Computed values

Q: What does r2SCAN+rVV10 give for ScSe₂S in Cmcm, #63?
A: The incompressibility is 63 GPa.

Q: What does r2SCAN give for Sm₂Ta₃O₈S₂ in Pbam, #55?
A: The incompressibility is 157 GPa.

Q: What does r2SCAN give for MnPd3Cu4 in Immm?
A: The incompressibility is 161 GPa.

Q: What does r2SCAN give for BaSiO₃ (barium metasilicate) in C2/c, #15?
A: The incompressibility is 69 GPa.

Task: estimate the r2SCAN result for Cu₃ScO₆ in C2/m, #12.
Answer: incompressibility 89 GPa

Task: estimate the r2SCAN result for Ca₂Pt₄Zn₃ in Cmce, #64.
Answer: incompressibility 121 GPa

Task: estimate the r2SCAN result for SmNbRu₂ in P4/mmm, #123.
Answer: incompressibility 160 GPa

Task: estimate the r2SCAN result for TaFeB₃ in Cmcm, #63.
Answer: incompressibility 269 GPa

Task: estimate the r2SCAN result for NaYSe₂ in R3̄m, #166.
Answer: incompressibility 42 GPa

Q: What does r2SCAN give for WMo in Fd-3m?
A: The incompressibility is 298 GPa.

Task: estimate the r2SCAN result for MgScAlO4 in R3m.
Answer: incompressibility 180 GPa
Experimentally, MgScAlO4 (rhombohedral YbFe2O4-type layered, R-3m) has a bulk modulus of 143 GPa (300 K, high-pressure synchrotron powder XRD).

Task: estimate the r2SCAN+U result for scheelite-type strontium molybdate in I4₁/a, #88.
Answer: incompressibility 73 GPa
Experiment gives it a bulk modulus of 73 GPa (from elastic constants compiled in Landolt-Börnstein).

Q: What does r2SCAN give for Y₂CuGeBi in P6₃/mmc, #194?
A: The incompressibility is 78 GPa.

Q: What does r2SCAN+rVV10 give for HgCd₂SeS₂ in Imm2, #44?
A: The incompressibility is 60 GPa.

Task: estimate the r2SCAN result for TiNb₄Mo₃ in R3̄m, #166.
Answer: incompressibility 198 GPa

Task: estimate the r2SCAN+rVV10 result for RuO₄ (ruthenium tetroxide) in C2/c, #15.
Answer: incompressibility 17 GPa